{"compound": "lithium iodide (LiI)", "space_group": "P6_3mc", "experiment": "LiI (P63mc): optical gap 6.12 eV (film, exciton spectrum)", "method": "GGA-PBE", "calculated band gap [eV]": 4.4}
{"compound": "zinc sulfide (ZnS)", "space_group": "P6_3/mmc", "experiment": "ZnS (phase not stated): band gap 3.8 eV (direct)", "method": "PBEsol0", "calculated band gap [eV]": 2.0}
{"compound": "SrGeO3", "space_group": "R32", "experiment": "SrGeO3 (cubic perovskite, Pm-3m): band gap 2.7 eV", "method": "r²SCAN+rVV10", "calculated band gap [eV]": 2.1}
{"compound": "InGaPSb", "space_group": "P3m1", "system": "biaxially strained by +1.2% in the (0001) plane", "method": "LDA", "calculated band gap [eV]": 0.0}
{"compound": "zirconium titanium oxide (ZrTiO4)", "space_group": "P-4m2", "system": "P = 2 GPa", "experiment": "ZrTiO4 (alloy, Pbcn) at ambient pressure: band gap 3.65 eV (diffuse reflectance at room temperature)", "method": "revTPSS", "calculated band gap [eV]": 2.5}
{"compound": "Ca4CSeI2", "space_group": "C2/m", "system": "constrained to the Ca4CTeI2 lattice", "method": "HSE06@PBE", "calculated band gap [eV]": 1.9}
{"compound": "molybdenum vanadium sulfide (Mo3VS8)", "space_group": "Imm2", "system": "+1.5% uniaxial strain parallel to [001]", "method": "PBE+D3(BJ)", "calculated band gap [eV]": 0.0}
{"compound": "LiGe2N3", "space_group": "Cmc2_1", "experiment": "optical gap 3.9 eV (at room temperature, by diffuse reflectance, on a powder)", "method": "HSEsol", "calculated band gap [eV]": 4.3}
{"compound": "rubidium selenide (Rb2Se3)", "space_group": "Cmc2_1", "system": "-1.5% uniaxial strain parallel to [010]", "method": "HSE06@PBE", "calculated band gap [eV]": 1.3}
{"compound": "tantalum oxide (Ta2O5)", "space_group": "Pmm2", "system": "biaxially strained by +3% in the (100) plane", "experiment": "Ta2O5 (phase not stated): band gap 4.0 eV (n-type)", "method": "GGA-PBE", "calculated band gap [eV]": 1.9}
{"compound": "Sc2GaAlS6", "space_group": "R3", "system": "+2% uniaxial strain along [0001], other dimensions held", "method": "WC", "calculated band gap [eV]": 1.5}
{"compound": "orthorhombic KNbO3", "method": "SCAN", "calculated band gap [eV]": 2.7}